Calculated properties

1. Au4Al3 (space group I4/mmm): r2SCAN+SOC ΔE$_{f}$ -0.39 eV atom⁻¹
2. CdZnGeSe4 (space group I-4), +2.4% uniaxial strain along [100]: r²SCAN (remark: doubtful) average electronic part of the relative permittivity 6.959, static refractive index n(0) averaged over directions 2.638
3. RbCl2F (space group P4/mmm), +1% uniaxial strain along [100]: r²SCAN (remark: without LO-TO splitting) highest-frequency Γ mode without LO–TO splitting 446 cm-1
4. Sc-Zn-In compound Sc$_{2}$ZnIn (space group P4/mmm), +4.5% shear strain between [100] and [001]: r²SCAN DOS near E$_{F}$ (about ±0.2 eV) 0.678 states/eV per atom, mean Fermi velocity ⟨v$_{F}$⟩ 3.158 10⁵ m/s, strain energy 9.528 meV per atom, shear stress component 3.330 GPa
5. zirconium sulfide ZrS$_{2}$ (space group Fd$\bar{3}$m): r²SCAN softest optical mode frequency at q = 0 (negative if unstable) 59.57 cm-1
6. silver titanium selenide Ag$_{2}$TiSe$_{3}$ (space group Imm2): MS2 ΔE$_{f}$ -0.46 eV atom⁻¹
7. copper gallium tin telluride CuGaSnTe$_{4}$ (space group I$\bar{4}$): HLE17 (remark: doubtful) electron band mass 0.53 m_0
8. Y2ScInN4 (space group Cmmm), -1% uniaxial strain along [010]: r²SCAN calculated lowest direct bandgap 1.248 eV
9. Ti2MoRu (space group P4/mmm): SevenNet-0 (machine-learned potential) average volume per atom 15.3 Å^3/atom
10. Fe-Co compound FeCo (space group Amm2): r²SCAN (remark: doubtful: it relaxed to a cell whose proportions differ from the given one's by over 8%) DOS near E$_{F}$ (about ±0.4 eV) 0.803 states/eV per atom, spin polarisation near the Fermi level -67.23 %, highest Gamma-point phonon wavenumber of the calculated cell 305.3 cm-1, largest single-site spin moment (m$_{max}$) 2.931 Bohr magnetons, ΔE$_{mix}$ vs. P63/mmc Co and P63/mmc Fe -285.5 meV per atom [measured: FeCo (CuZn type, Pm-3m): ordered moment = 3 μB (for Fe, ordered state)]
11. Ru$_{2}$LaGeP (space group I4mm), +2% biaxial strain in the (001) plane, other dimensions held: HSE06 (remark: without LO-TO splitting) highest-frequency Γ mode without LO–TO splitting 334 cm-1
12. MnSnN2 (space group I-42d): HSE06 (remark: not the ground state) ΔE$_{f}$ -0.06 eV atom⁻¹
13. CsLiZnO2 (space group I-4m2): PBEsol ΔE$_{f}$ -1.56 eV atom⁻¹
14. LaP$_{2}$O$_{4}$I (space group P4/mmm): r²SCAN average volume per atom 15.8 Å^3/atom
15. Li-Hf-Pd-Al compound LiHfPdAl (space group F$\bar{4}$3m): vdW-DF-cx (remark: without LO-TO splitting) highest-frequency Γ mode without LO–TO splitting 427 cm-1
16. cesium potassium zinc arsenide Cs$_{2}$K$_{2}$ZnAs$_{2}$ (space group R$\bar{3}$m), on the lattice of Cs2K2ZnSb2: HSE06 calculated energy gap 0.90 eV
17. ScGe2TaO8 (space group I-4m2): PBEsol (remark: without LO-TO splitting) highest-frequency Γ mode without LO–TO splitting 911 cm-1
18. TlKH$_{2}$Br$_{4}$ (space group I422), on the lattice of KTlH2Cl4: r²SCAN softest optical mode frequency at q = 0 (negative if unstable) 15.03 cm-1, average electronic part of the relative permittivity 3.887, static refractive index n(0) averaged over directions 1.972, optical birefringence (extraordinary minus ordinary) -0.170
19. Pd-Pb compound Pd$_{7}$Pb (space group I4/mmm): PBEsol elastic stiffness coefficient c$_{33}$ 211.3 GPa, elastic stiffness coefficient c$_{44}$ 74.88 GPa, ν$_{VRH}$ 0.382, isotropic aggregate V$_{P}$ 4.355 km s⁻¹, v$_{t}$ (polycrystal) 1.905 km s⁻¹, elastic Debye temperature θ$_{D}$ 257.1 K
20. Al$_{6}$P$_{3}$As$_{2}$Sb (space group P$\bar{4}$m2): PBEsol (remark: doubtful) static dielectric constant ε$_{0}$ 11.5
21. Ba2LaTaO6 (space group C2/m), -2% biaxial strain in the (001) plane: r2SCAN+D3(BJ) average volume per atom 15.7 Å^3/atom
22. Cr3Si-type RhNb$_{3}$: AM05 average volume per atom 16.6 Å^3/atom [measured: volume = 16.73 Å³/atom (diffraction)]
23. barium gold arsenide Ba$_{2}$AuAs (space group Fm$\bar{3}$m): r²SCAN ν$_{VRH}$ 0.259, isotropic aggregate V$_{P}$ 3.112 km s⁻¹, v$_{t}$ (polycrystal) 1.774 km s⁻¹, elastic Debye temperature θ$_{D}$ 185.4 K
24. ordered CdS$_{0.4}$Se$_{0.6}$ (space group R3m), +0.5% biaxial strain in the (0001) plane: vdW-DF2 average volume per atom 30.7 Å^3/atom